Calculations on CsZnBiBr₆ [P312] with r²SCAN (remark: without LO-TO splitting) yield a highest Γ-point phonon frequency of 171 1/cm.
With PET-MAD-S 1.6 (machine-learned potential), we obtain for ordered Cd₀.₅Hg₀.₂₅Zn₀.₂₅Se [P4̄m2] (remark: without LO-TO splitting) a highest Γ-point phonon frequency of 204 1/cm.
With GGA-PBEsol, we obtain for AlInN2 [P-4m2] (+3% uniaxial strain along [100], other dimensions held) (remark: without LO-TO splitting) a highest Γ-point phonon frequency of 605 1/cm.
With PET-OMAD-S (machine-learned potential), we obtain for Ta3Nb4 [I4/mmm] (-2.4% biaxial strain in the (001) plane, other dimensions held) (remark: without LO-TO splitting) a highest Γ-point phonon frequency of 213 1/cm.
As measured, CaF2 (fluorite, Fm-3m) has a highest zone-centre phonon of 320 cm⁻¹ (Raman spectroscopy). With r²SCAN, we obtain for CaF₂ (calcium fluoride) [P6̄2m] (remark: without LO-TO splitting) a highest Γ-point phonon frequency of 434 1/cm.
Experiment gives unstrained WSnO4 (Pnna) a highest zone-centre phonon of 778 cm⁻¹ (powder, micro-Raman spectroscopy). With PET-OMAD-S (machine-learned potential), we obtain for orthorhombic WSnO₄ (biaxial ε∥ = +2.25%, (100) plane) (remark: without LO-TO splitting) a highest Γ-point phonon frequency of 932 1/cm.
Calculations on KInO₂ [P6₃/mmc] ((112̄0) biaxial strain, ε∥ = +2%, ε⊥ = 0) with HSE (remark: without LO-TO splitting) yield a highest Γ-point phonon frequency of 505 1/cm.
Calculations on MgZr₂Rh [P4mm] (4.5 GPa) with GGA-PBEsol (remark: without LO-TO splitting) yield a highest Γ-point phonon frequency of 305 1/cm.
With vdW-DF2, we obtain for CsRbLi4BiSb [Pmm2] (at 8 GPa) (remark: without LO-TO splitting) a highest Γ-point phonon frequency of 446 1/cm.
Calculations on In₂BiSe [R3̄m] (constrained to the In₂BiTe lattice) with PET-OMat-S (machine-learned potential) (remark: without LO-TO splitting) yield a highest Γ-point phonon frequency of 96 1/cm.
Calculations on Mg₂ScPd₂ [C2/m] with MACE-MPA-0 (machine-learned potential) (remark: without LO-TO splitting) yield a highest Γ-point phonon frequency of 247 1/cm.
With GGA-PBEsol, we obtain for Pb₃Sn₂S₂Se₃ [R3m] (biaxial ε∥ = -1.5%, (112̄0) plane) (remark: without LO-TO splitting) a highest Γ-point phonon frequency of 225 1/cm.